Simulation summary

With derived from AMSET without the carriers' screening of phonons (r²SCAN's bands fitted to HSE06's, with spin-orbit coupling), and from the phonons' Boltzmann equation (r²SCAN+rVV10), we obtain for Cs₂P₂S₆ (Immm) a peak figure of merit with electrons at 900 K for the lattice scaled from 300 K of 0.52. Calculations on AuInO2 (P63/mmc) (temperature: 300, mass of: O, mass: 26.0) with Boltzmann equation in the hybrid HSE06, with O's mass set to 26 yield a share of the lattice thermal conductivity that is tunnelling between modes at 300 K by the Boltzmann equation in HSE06, with one element's mass changed of 0.59 %, a share of the heat-carrying phonons' scattering that is by four-phonon collisions at 300 K by the Boltzmann equation in HSE06, with one element's mass changed of 8.9 %, a free path beyond which half of the heat is carried at 300 K by the Boltzmann equation in HSE06, with one element's mass changed of 116.2 nm, a lattice thermal conductivity along a at 300 K by the Boltzmann equation in HSE06, with one element's mass changed of 16.74 W/(m K), a lattice thermal conductivity along b at 300 K by the Boltzmann equation in HSE06, with one element's mass changed of 16.74 W/(m K) and a lattice thermal conductivity along c at 300 K by the Boltzmann equation in HSE06, with one element's mass changed of 33.37 W/(m K). With strained cells' stresses (r²SCAN), we obtain for AgInSnS₄ (Imma) a longitudinal modulus, as AMSET was given it of 102 GPa. Calculations on SnTaS₂ (P6₃/mmc) with GGA-PBEsol yield a density of 7.40 g/cm³, an energy above competing phases of -19 meV/atom and a states at Fermi level of 0.23 per eV per atom. Experiment gives SnTaS2 (P63/mmc) a density of 7.31 g/cm³ (density from cell, neutron powder diffraction). Calculations on GdBiTe₃ (R3m) with r²SCAN yield a computed band gap of 1.36 eV. Calculations on Rb3Se5 (P1) with G₀W₀@r²SCAN yield a computed excess of the least direct gap over the band gap by G0W0, before the exciton of 0.03 eV. Calculations on HgAuSeF(211) surface (Pmma) with r²SCAN yield a surface energy of 0.08 J/m². Calculations on NaGaTe2 (I4/mcm) with r²SCAN's bands fitted to HSE06's (with spin-orbit coupling) yield a band gap of the bands used, in HSE06 with spin-orbit coupling of 0.76 eV. Calculations on Mg2Ga2Te2S3 (P-3m1) with DD-RSH-CAM with spin-orbit coupling yield a computed band gap of 2.14 eV. With r²SCAN, we obtain for Pr₄AsS₃ (Pm3̄m) (remark: 4f levels left out) a computed band gap of 0.00 eV. Calculations on TiTcSn₄ (I422) with r²SCAN yield a bulk modulus of 109 GPa. With r²SCAN, we obtain for YAu(111) surface (Cmcm) a work function of 3.38 eV. With r²SCAN, we obtain for Hf2NiGa3 (R-3m) a density of 11.00 g/cm³, an energy above competing phases of 68 meV/atom, a cohesive energy of 4.84 eV/atom and a states at Fermi level of 0.28 per eV per atom. Calculations on zinc-blende AlAs (F-43m) with r²SCAN, from the elastic constants yield a longitudinal sound speed of a polycrystal of 6.06 km/s, a shear sound speed of a polycrystal of 3.49 km/s and a Debye temperature from the elastic constants of 403 K. Measurements on AlAs (F-43m) find a longitudinal speed of sound of 5.7 km/s (approximate, derived from GaAs/AlAs superlattice line frequencies with elastic model, along growth axis, Raman folded acoustic phonons) and a Debye temperature of 417 K (sphalerite). Calculations on Nb₃SiN(130) surface (Cmcm) with r²SCAN yield a surface energy of 1.61 J/m². Calculations on PdCd2Ga (P63/mmc) with r²SCAN, harmonic yield a top of the phonon spectrum by r2SCAN of 204 cm⁻¹, a lowest phonon among the waves that double the cell (negative if imaginary) by r2SCAN of 36 cm⁻¹ and a ratio of the lowest phonon gap's upper edge to its lower by r2SCAN (1 if there is no gap) of 1.22. With HSE, we obtain for Ag₂CuTaTe₄ (P4̄2m) a computed band gap of 1.75 eV. With r²SCAN, we obtain for Zr₅NiSn₃ (P6₃/mcm) a density of 7.63 g/cm³, an energy above competing phases of 27 meV/atom, a cohesive energy of 5.36 eV/atom and a states at Fermi level of 0.89 per eV per atom. With r²SCAN, we obtain for Nd₂O₃ (neodymium oxide) (R3̄c) a lattice thermal conductivity along a at 300 K by the Boltzmann equation in r2SCAN of 9.27 W/(m K), a lattice thermal conductivity along b at 300 K by the Boltzmann equation in r2SCAN of 9.27 W/(m K), a lattice thermal conductivity along c at 300 K by the Boltzmann equation in r2SCAN of 7.40 W/(m K), a free path beyond which half of the heat is carried at 300 K by the Boltzmann equation in r2SCAN of 81.0 nm, a mean lattice thermal conductivity with one isotope of each element at 300 K by the Boltzmann equation in r2SCAN of 8.75 W/(m K) and a share of the heat-carrying phonons' scattering that is by four-phonon collisions in r2SCAN at 300 K of 4.09 %. With HSE, we obtain for MgAl₂GeN₄ (Pmn2₁) a computed least direct gap of 4.85 eV and a computed band gap with spin-orbit coupling of 4.85 eV. Calculations on Ag₂HgSnTe₄ (I4̄) (temperature: 300) with r²SCAN+rVV10 (remark: without scattering by electrons) yield a lattice thermal conductivity in its best direction at 300 K by the Boltzmann equation in r2SCAN of 0.59 W/(m K), a mean lattice thermal conductivity with one isotope of each element at 300 K by the Boltzmann equation in r2SCAN of 0.57 W/(m K), a lattice thermal conductivity along a at 300 K by the Boltzmann equation in r2SCAN of 0.59 W/(m K), a lattice thermal conductivity along b at 300 K by the Boltzmann equation in r2SCAN of 0.59 W/(m K) and a lattice thermal conductivity along c at 300 K by the Boltzmann equation in r2SCAN of 0.54 W/(m K). Calculations on BaAg₄Se₃ (Cmcm) (temperature: 600, carriers: holes, doping: 19) with strained cells' stresses (r²SCAN+rVV10) yield a longitudinal modulus, as AMSET was given it of 71 GPa. Calculations on rock-salt calcium sulfide with HSE yield a volume of 23.1 Å³ per atom. Measurements on CaS (Fm-3m) find a volume of 23.03 Å³/atom (diffraction). Calculations on ZrMn₄Si₂(201) surface (P4₂/mnm) with r²SCAN yield a work function of 4.19 eV. With r²SCAN, from the Fermi surface, we obtain for Y₂GeS (R3̄m) a mean plasma frequency of 2.41 eV. With r²SCAN, we obtain for the (11-23) surface of CaCu3S3 (R-3) a work function of 4.77 eV. Calculations on the (100) surface of Ca2PbGe2 (P4/mbm) with r²SCAN yield a work function of 3.03 eV. Calculations on MgAl2O4 spinel (Fd-3m) (gap: HSE06, wavelength: 589, thickness: 500) with an independent-particle absorption spectrum (r²SCAN, shifted to HSE06's gap) yield a computed height of the onset of absorption above the band gap of 0.01 eV, a refractive index at 589 nm of 1.68 and a birefringence at 589 nm of 0.000. In the lab, it shows a refractive index of 1.718 (spinel, isotropic). With r²SCAN, we obtain for Ca₃GdTe₄ (Pmmm) a density of 5.17 g/cm³, an energy above competing phases of 34 meV/atom, a cohesive energy of 4.23 eV/atom and a states at Fermi level of 0.37 per eV per atom. With HSE06 with spin-orbit coupling where it matters, at 300 K, we obtain for ErSiO (R3̄m) (remark: without spin-orbit coupling) a density-of-states mass of the electrons in HSE06 of 2.95 mₑ. Calculations on SrMg₄Ga₂ (Cmmm) with r²SCAN, with independent particles yield a film's extinction coefficient k at 193 nm of 1.52 and a film's refractive index n at 193 nm of 0.48. Calculations on Ca₃ZnO₄(101̄0) surface (P6₃mc) with r²SCAN yield a surface energy of 0.81 J/m².